First-principles data

FeSbTa (F-43m, no. 216), on the lattice of VFeSb / LDA / calculated E_gap: 0.87 eV [lab value: unstrained FeSbTa (F-43m): band gap = 0.53 eV (room-temperature FTIR reflectance)]
GeSe, isolated sheet / PBEsol / calculated minimum direct band gap: 0.884 eV
InIr4LiO8 (F-43m, no. 216), -1% biaxial strain in the (001) plane / PBE / DOS near E_F (about ±0.4 eV): 0.307 states/eV per atom / total energy per atom referenced to zero strain: 1.256 meV per atom / direction-averaged in-plane stress σ_ip (positive for tension): -1.487 GPa
ordered Ta0.5Nb0.5P (Imm2, no. 44), -3% biaxial strain in the (010) plane / PBEsol / lowest zone-center optical phonon frequency (negative if imaginary): 173.4 cm⁻¹
Ir2Pb2Tl (P-3m1, no. 164), +2.4% uniaxial strain along [0001] / PBEsol / lattice parameter along the a axis: 4.651 Å / c-axis lattice parameter: 5.719 Å / mass per unit volume: 15.55 g/cm3 / average nearest-neighbor distance: 2.842 Å / minimum first-shell coordination distance d_min of Pb: 2.846 Å / longest Pb bond length in the first coordination shell: 3.320 Å
CoNiPt2Si2 (R3m, no. 160), at 6 GPa / PBEsol / DOS near E_F (about ±0.2 eV): 0.639 states/eV per atom
Li2NbSe2 (P-4m2, no. 115), +0.8% biaxial strain in the (001) plane / PBEsol / V/N: 20.3 Å3/atom
HfO8Ti2Zr (C222, no. 21) / r2SCAN / calculated E_gap: 2.63 eV
NiPS3 (C2/m, no. 12), +3.6% shear strain between [010] and [001] / optB88-vdW / max. atomic spin moment m_s: 1.055 μB [lab value: unstrained NiPS3 (monoclinic layered honeycomb, C2/m): ordered moment = 1.05 μB (for Ni, quoted from earlier experiment)]
B2 MgSc (Pm-3m, no. 221) / r2SCAN / V/N: 23.3 Å3/atom
CoIr2Ru3 (P-3m1, no. 164), +0.75% uniaxial strain along [0001] / PBEsol / net magnetization: 0.21 μB/atom
CsKSnCl6 (F-43m), -2.4% uniaxial strain along [001] / rev-vdW-DF2 / total energy per atom referenced to zero strain: 0.797 meV per atom / axial stress under uniaxial loading (tensile positive): -0.350 GPa
In2Ga2P3As (Pmm2) / GLLB-SC / hole effective mass m_h* harmonically averaged over directions: 0.181 m_e
ordered Zr0.25Ti0.75Si (Pm, no. 6) / PET-OMAD-S (machine-learned potential) / lowest zone-center optical phonon frequency (negative if imaginary): 160.9 cm⁻¹
Pd4BC (I422), on the lattice of Ni4BC / PBEsol / DOS near E_F (about ±0.2 eV): 0.290 states/eV per atom
Ti2WMoAl12 (P4/mmm) / PET-OMat-S (machine-learned potential) / G_Hill: 79.10 GPa / E_VRH: 194.4 GPa / elastic stiffness c11: 183.1 GPa / elastic stiffness c12: 109.7 GPa / elastic stiffness c13: 61.10 GPa / elastic stiffness c33: 245.3 GPa
PdPtSn8 (C222, no. 21), +3% uniaxial strain along [100], other dimensions held / r2SCAN / total energy per atom referenced to zero strain: 6.929 meV per atom / axial stress under uniaxial loading (tensile positive): 3.157 GPa
CdMgO4Zn2 (Amm2, no. 38), -1.2% biaxial strain in the (001) plane / PBEsol+D3 / conduction-band effective mass: 0.18 m_e
B11 AgTi (P4/nmm, no. 129), -0.75% biaxial strain in the (001) plane / PBE (remark: doubtful) / mean magnitude of the group velocity on the Fermi surface: 2.513 10⁵ m/s
InGe (P63/mmc) / PBEsol / V/N: 23.6 Å3/atom
CsCl-type CuTi / PBE / mean magnitude of the group velocity on the Fermi surface: 2.997 10⁵ m/s / max. atomic spin moment m_s: 0.614 μB / relative energy E_rel (reference: C2/m structure): -94.21 meV per atom
ordered Si0.5Ge0.5 (Cm, no. 8), +1.2% biaxial strain in the (001) plane / PBEsol (remark: doubtful: the gap is so narrow that the bands may be inverted) / hole effective mass m_h* harmonically averaged over directions: 0.124 m_e
MgAgAs-type AuScSn, +3% uniaxial strain along [001] / PBEsol / V/N: 22.4 Å3/atom [lab value: unstrained AuScSn (F-43m): volume = 22.04 Å³/atom (diffraction)]
Al6CuRu5 (Cmmm, no. 65) / PW91 (remark: doubtful: it includes the strain energy of another functional's geometry) / heat of formation: -0.62 eV/atom
LaNaNbO6Sc (C2/m, no. 12) / r2SCAN (remark: doubtful) / conduction-band effective mass: 0.88 m_e
Na2O3Sn (Cmcm, no. 63) / HSE06@PBE / calculated minimum direct band gap: 3.708 eV [lab value: Na2O3Sn (C2/c): band gap = 4.2 eV (powder, diffuse reflectance at room temperature)]
AgAuSe (Cmcm, no. 63) / PBEsol / bulk modulus K: 40 GPa
Ti2CN (Cmmm) / r2SCAN / calculated E_gap: 0.00 eV
GeO8SiZn4 (I-4, no. 82), +1% uniaxial strain along [110] / PBE / conduction-band effective mass: 0.29 m_e
AlLi4O6Ta (Amm2, no. 38), +1.5% biaxial strain in the (100) plane / PBEsol / longest Li bond length in the first coordination shell: 2.153 Å / strain along the (100) plane normal: -0.777 %
RuWCN (Pmn21) / PBE / DOS near E_F (about ±0.2 eV): 0.399 states/eV per atom
ordered Hf0.5Zr0.5S2 (P-3m1, no. 164) / PET-OMat-S+D3(BJ) (machine-learned potential) / bulk modulus K: 42 GPa